Simulation summary

compound; space group; system; theory; theoretical Eg [eV]; experimental value
LaPdAg2In4 intermetallic; R-3m, no. 166; (10-10) slab, 5.4 Å thick; r²SCAN; 0.00; -
Ta2AgF12; P-1; -; rVV10; 0.00; -
Bi2O2S; Pnnm; (100) surface, 3.8 Å film; SOGGA; 1.69; -
silver aluminum sulfide AgAlS2; Pna2_1, no. 33; (100) slab, 13.2 Å thick; GGA-PBEsol; 1.70; bulk AgAlS2 (I-42d): band gap = 3.13 eV (single crystal, room-temperature gap)
NbPd intermetallic; P4/mmm, no. 123; -; PBEsol+DMFT; 0.00; -
Cs2GeF2Br3Cl; Fmm2, no. 42; -; DD-RSH-CAM; 5.78; -
Cu3O2F2; P2_1/c, no. 14; (010) slab, 12.0 Å thick; MS-B86bl; 0.61; -
GaAl3PSb3; R3m, no. 160; (11-20) slab, 10.6 Å thick; HSE; 1.17; -
In2SeS; P6_3mc, no. 186; atomically thin sheet, 1 layer thick; HISS; 2.91; -
lanthanum gold arsenide LaAuAs; P3m1, no. 156; (11-20) slab, 8.8 Å thick; HSE; 0.00; -
iron silicide FeSi; Pm-3m, no. 221; (110) slab, 5.8 Å thick; HISS; 0.00; bulk FeSi (phase not stated): band gap = 0.05 eV (100 to 170 K, transport gap from intrinsic conductivity, intrinsic conductivity Arrhenius fit)
V5Ru2 intermetallic; C2/m, no. 12; -; HSE; 0.00; -